Calculated properties

With r2SCANh, we obtain for alpha-tin monoselenide (+1.12% [010]/[001] shear strain) a calculated smallest direct gap of 1.553 eV. When unstrained SnSe (orthorhombic layered Pmcn, Pnma) is measured, the smallest direct gap is 1.05 eV (300 K, polarised white-light reflection/transmission).
Calculations on wurtzite CdTe in P63mc (+3% shear strain between [0001] and [11-20]) with HSE06 yield a calculated smallest direct gap of 1.503 eV, a hole mass (harmonic mean over directions) of 0.257 m_e, an energy relative to the unstrained cell of 1.206 meV/atom and a shear stress of 0.363 GPa. When CdTe (P63mc) is measured, the band gap is 1.47 eV (film, UV-Vis absorption). When unstrained CdTe (zincblende, F-43m) is measured, the hole mass is 0.66 m_e.
With DD-RSH-CAM, we obtain for PbMoO4 (lead(II) molybdate) in I41/a, #88 (under 16 GPa pressure) a calculated smallest direct gap of 3.455 eV.
Calculations on ZrCdSi2O7 in C2, #5 (ε_[100] = -3%, uniaxial) with GW (G0W0 from HSE06) yield a calculated smallest direct gap of 6.586 eV.